First-principles data

Task: estimate the r²SCAN+D3(BJ)-ATM result for Re4S5Se3 in Cm.
Answer: V/N 19.1 Å³/atom

Task: estimate the r²SCAN+D4 result for MgCd<sub>2</sub>BeS<sub>4</sub> in Pm.
Answer: V/N 21.5 Å³/atom

Task: estimate the r²SCAN result for SnSi<sub>3</sub> in R3m (under biaxial strain of -1.6% in the (0001) plane).
Answer: V/N 22.9 Å³/atom

Q: What does EAM (force field) give for MoPd<sub>3</sub> in Pmm2?
A: The V/N is 15.6 Å³/atom.

Task: estimate the PET-MAD-S 1.6 (machine-learned potential) result for HfZrNi<sub>4</sub>B<sub>4</sub> in Cmmm.
Answer: V/N 10.2 Å³/atom

Q: What does PET-OMat-S+D3(BJ) (machine-learned potential) give for ZnCdSSe in Cm (P = 1 GPa)?
A: The V/N is 23.5 Å³/atom.

Task: estimate the MS-B86bl result for YAlF6 in Fm-3m.
Answer: V/N 16.2 Å³/atom

Q: What does rSCAN give for Sc3AlN4 in Pm-3m (+3% biaxial strain in the (001) plane)?
A: The V/N is 11.2 Å³/atom.

Q: What does r²SCAN-L give for PdCu<sub>4</sub>Bi in F-43m?
A: The V/N is 14.8 Å³/atom.

Q: What does r²SCAN give for PdPtAg<sub>10</sub> in C2/m?
A: The V/N is 16.8 Å³/atom.

Task: estimate the r²SCAN result for YRhAuIn in Pmmm.
Answer: V/N 19.6 Å³/atom

Q: What does r²SCAN give for TiTa<sub>2</sub>CN<sub>2</sub> in P-3m1?
A: The V/N is 10.5 Å³/atom.

Q: What does PBEsol+D3 give for InAlBP<sub>3</sub> in Cm?
A: The V/N is 18.4 Å³/atom.

Task: estimate the LDA result for V<sub>3</sub>Se<sub>2</sub> in I4/mmm.
Answer: V/N 15.7 Å³/atom

Task: estimate the r²SCAN result for In3GaAl2P6 in Pmm2.
Answer: V/N 22.9 Å³/atom

Task: estimate the BEEF-vdW result for HfZrSe<sub>2</sub>Te<sub>2</sub> in P2/m.
Answer: V/N 30.1 Å³/atom

Q: What does PET-OMat-S (machine-learned potential) give for Ru<sub>2</sub>Pt<sub>3</sub> in R-3m (under biaxial strain of +1.6% in the (0001) plane)?
A: The V/N is 15.2 Å³/atom.

Task: estimate the PET-OMAD-S (machine-learned potential) result for tantalum trialuminide (TaAl<sub>3</sub>) in P4/mmm.
Answer: V/N 16.3 Å³/atom
Measurements on TaAl3 (I4/mmm) find a volume of 15.75 Å³/atom (293 K, diffraction).

Task: estimate the PET-MAD-S 1.6 (machine-learned potential) result for GeSi<sub>9</sub>C<sub>2</sub> in Pmm2.
Answer: V/N 16.5 Å³/atom

Q: What does PET-OMat-S (machine-learned potential) give for CaMg<sub>3</sub>Ta<sub>2</sub>N<sub>6</sub> in P1?
A: The V/N is 14.3 Å³/atom.

Task: estimate the HSE06 result for In3Ga3Sb2As2P2 in Cm.
Answer: V/N 26.6 Å³/atom

Task: estimate the r²SCAN result for Cd2Hg2ZnS5 in Cm.
Answer: V/N 24.3 Å³/atom

Task: estimate the r²SCAN+D3(BJ) result for Cs3ReO4 in I-42m.
Answer: V/N 23.5 Å³/atom

Q: What does PET-OMAD-S (machine-learned potential) give for SnGeSi<sub>4</sub> in I-4m2?
A: The V/N is 22.5 Å³/atom.